Simulation summary

PET-OMAD-S (machine-learned potential) gives C$_4$Hf$_3$Ti (Pmmm) a volume of 12 Å³/atom.

PET-MAD-S 1.6 (machine-learned potential) predicts that Mg$_3$SSe$_2$ (Imm2) has a volume of 25 Å³/atom.

In the lab, unstrained AgCl (Fm-3m) shows a volume of 21.33 Å³/atom (diffraction). vdW-DF predicts that B1 AgCl (-1.5% biaxial strain in the (110) plane) has a volume of 24 Å³/atom.

r2SCAN meta-GGA predicts that Si$_4$TiV (F222) (at 6 GPa) has a volume of 13 Å³/atom.

r²SCAN+rVV10 predicts that SbOCl3 (P42/mnm) (at 1.5 GPa) has a volume of 21 Å³/atom.

rev-vdW-DF2 predicts that CdMgO$_4$Pb$_2$ (P4mm) has a volume of 16 Å³/atom.

Experiment gives unstrained IrO2 (P42/mnm) a volume of 10.68 Å³/atom (diffraction). DFT-LDA gives IrO2 (P42/mnm) (-1.5% biaxial strain in the (001) plane) a volume of 10 Å³/atom.

MACE-MPA-0 (machine-learned potential) predicts that O$_6$Pb$_2$SnTi (I4mm) (+1.5% biaxial strain in the (001) plane) has a volume of 15 Å³/atom.